DFT results

With PBEsol, we obtain for TaNbN2 (P-3m1) a volume of 11 Å³/atom.
With PET-MAD-S 1.6 (machine-learned potential), we obtain for trigonal LaBaNaBr<sub>6</sub> (P3, #143) (+1% isotropic strain within the (0001) plane) a volume of 31 Å³/atom.
With PBEsol, we obtain for chalcopyrite AlAgS<sub>2</sub> (-1% isotropic strain within the (100) plane) a volume of 21 Å³/atom. In the lab, unstrained AlAgS2 (I-42d) shows a volume of 20.80 Å³/atom (diffraction).
Calculations on C4H8N10O8 (P-1) with HSE06+D3(BJ) yield a volume of 10 Å³/atom. When it is measured, the volume is 9.79 Å³/atom (296 K, diffraction).
Calculations on tetragonal ZrBi<sub>2</sub>Ag<sub>2</sub>O<sub>4</sub>Se<sub>2</sub> (I4/mmm, #139) (+0.75% isotropic strain within the (001) plane) with PET-OMAD-S (machine-learned potential) yield a volume of 16 Å³/atom.
Calculations on tetragonal PdTa (P4/nmm, #129) (-2% uniaxial strain parallel to [100]) with LDA yield a volume of 16 Å³/atom.
With PBEsol, we obtain for monoclinic SnGe (C2/m, #12) (-2.4% isotropic strain within the (010) plane) a volume of 22 Å³/atom.
Calculations on monoclinic Pb<sub>2</sub>Ge<sub>4</sub>SeTe<sub>5</sub> (C2/m, #12) with SevenNet-0 (machine-learned potential) yield a volume of 29 Å³/atom.